| Crystal | Symmetry | System | Theory | Volume [Å³/atom] | experiment |
|---|---|---|---|---|---|
| GdAu6Si2 | I4/mmm, tetragonal | - | PBE | 18.6 | - |
| LiScGe2O6 | Pmc21 | - | r2SCAN | 9.3 | - |
| ErFe2B2 | I4/mmm | no spin | PBE | 11.9 | ErFe2B2 (I4/mmm): volume 11.60 Å³/atom (diffraction) |
| Ni(NH3)2Cl2 | Cm, monoclinic | - | r2SCAN+rVV10 | 10.6 | - |
| Nb5AuBeSi | Fmmm | - | r2SCAN | 16.2 | - |
| RbNaTiO3 | C2/c | - | r2SCAN+rVV10 | 14.6 | - |
| MnOsAl | P-1, triclinic | - | r2SCAN | 13.6 | - |
| TlCuZrS3 | Cmcm | - | r2SCAN+rVV10 | 21.1 | - |
| RaBa2Cl6 | P-3m1, trigonal | - | r2SCAN0 | 33.6 | - |
| Pb2SnF6 | Imm2, orthorhombic | - | r2SCAN | 17.4 | - |
| YCuSi | P63/mmc, hexagonal | - | PBEsol | 18.0 | volume 18.49 Å³/atom (diffraction) |
| SrGeOSe2 | P212121, orthorhombic | - | HSE06+D3 | 23.2 | - |
| Sr2CoFeO6 | P42/mnm, tetragonal | - | r2SCAN+U | 11.4 | - |
| NaGaC | P4/nmm, tetragonal | - | r2SCAN | 13.7 | - |
| half-Heusler LiMgSb | - | - | HSEsol | 23.8 | - |
| ThFe3Ni2 | P6/mmm, hexagonal | - | r2SCAN | 14.8 | - |
| CuTe | P-6m2, hexagonal | - | HSE06 | 26.0 | CuTe (Pmmn): volume 21.37 Å³/atom (diffraction) |
| BaAgCuO4 | Amm2 | - | r2SCAN+rVV10 | 16.0 | - |
| GaAlTe3 | Pcca, orthorhombic | - | r2SCAN+rVV10 | 33.2 | - |
| BaAlBO4 | I-4, tetragonal | - | r2SCAN | 13.5 | - |
| Li3FeN2 | Ibam, orthorhombic | - | r2SCAN+rVV10 | 9.1 | - |
| Sr2FeO3Cl | P4/nmm, tetragonal | - | r2SCAN+rVV10 | 15.5 | volume 15.72 Å³/atom (diffraction) |
| Sr2Mn2BiAs3 | Imm2, orthorhombic | - | HSE06 | 25.4 | - |
| KCr3Se3 | P63/m | - | PBE | 21.4 | - |